{"formula": "KMg2Cd2As3", "sg": "R-3m", "case": "(10-14) surface", "xc": "DFT (r2SCAN)", "remark": "on (10−14), N next to Mg, H to As and Mg", "r2SCAN E_act for surface dissociation of NH3 (gas-phase initial state) [eV]": 0.12, "DFT-r2SCAN reaction barrier for NH3 dissociation from the adsorbed molecular precursor [eV]": 1.11, "transition-state energy ETS for dissociative adsorption of NH3 (r²SCAN) [eV]": 0.116}
{"formula": "Sr2La2O5", "sg": "Cmcm, No. 63", "xc": "r²SCAN+rVV10", "ΔEf [eV/atom]": -3.37}
{"formula": "AlSbO4", "sg": "Cmmm, No. 65", "xc": "hybrid DFT (HSE06)", "ΔEf [eV/atom]": -2.14}
{"formula": "TmPd6Si4", "sg": "P-6m2, No. 187", "case": "(20-21) facet", "xc": "BEEF-vdW, on RPBE's structures", "adsorption energy ΔE_H calculated with the BEEF-vdW functional [eV]": -0.32, "adsorption energy ΔE_O calculated with the BEEF-vdW functional [eV]": -1.44, "difference in adsorption energies ΔE_ads(H) − ΔE_ads(O) at the BEEF-vdW level [eV]": 1.12}
{"formula": "Ba4Ga3Si", "sg": "Pmm2, No. 25", "xc": "DFT (r2SCAN)", "ΔEf [eV/atom]": -0.47}
{"formula": "Bi7TiV8O32", "sg": "P1, No. 1", "xc": "DFT (r2SCAN)", "remark": "the magnetic order is undecided", "maximum atomic magnetic moment μ_max [μ_B]": 0.61, "magnetization [T]": 0.02, "energetic preference for ferromagnetism over the lowest-lying alternative ordering [meV per magnetic atom]": 0.0}
{"formula": "V4AlGeC2", "sg": "P-6m2, No. 187", "xc": "DFT (PBEsol)", "ΔEf [eV/atom]": -0.57}
{"formula": "Ti12Ga8N3", "sg": "R32, No. 155", "xc": "DFT (r2SCAN)", "volume per atom [A^3/atom]": 13.9}
{"formula": "K2CaBr4", "sg": "Pbam", "xc": "hybrid DFT (HSE06)", "calculated band-gap energy [eV]": 5.59}
{"formula": "ZnMoO4", "sg": "C2/m", "measured": "ZnMoO4 (P-1): volume = 14.27 Å³/atom (diffraction)", "xc": "hybrid DFT (HSE06)", "volume per atom [A^3/atom]": 13.6}
{"formula": "johachidolite CaAlB3O7", "xc": "DD-r²SCANH", "calculated band-gap energy [eV]": 9.08}
{"formula": "B19 MoRh", "case": "(001) facet", "xc": "RPBE", "RPBE adsorption energy of H [eV]": -0.539}